Calculated properties

At the Stillinger-Weber (force field) level, Cd2SSe (P3m1) (-1.5% uniaxial strain along [0001]) shows an energy relative to the unstrained cell of 1.846 meV/atom and a uniaxial stress, positive in tension of -1.496 GPa.
In the lab, unstrained Na5H7Se4O18 (P-1) shows a volume of 11.94 Å³/atom (diffraction). According to r2SCAN, Na5H7Se4O18 (P-1) ((010) in-plane biaxial strain of -1.2%) has a volume of 11.5 Å³/atom.
According to PBEsol, ordered PbS0.5Te0.5 (R-3m) has a computed band gap of 0.41 eV.
According to PBEsol, TaVH (Cm) ((001) in-plane biaxial strain of +0.5%) has a lattice constant a of 4.625 Å, a lattice constant b of 3.238 Å, a lattice constant c of 4.446 Å, a density of 11.62 g/cm³, a mean distance to the nearest neighbour of 1.830 Å and a shortest distance from H to its first shell of neighbours of 1.770 Å.
At the PBE level, Zr2AlN MAX phase shows a density of states at the Fermi level of 0.381 states/eV per atom.
At the PBEsol level, TiSi2O6 (C2) (-0.8% biaxial strain in the (001) plane) shows a computed smallest direct gap of 4.358 eV.
At the rVV10 level, Zn2SSe (P3m1) shows a hole mass (harmonic mean over directions) of 0.342 m_e.
At the GFN1-xTB (tight binding) level, In5P2As3 (Imm2) (+0.75% biaxial strain in the (010) plane) shows a volume of 27.6 Å³/atom.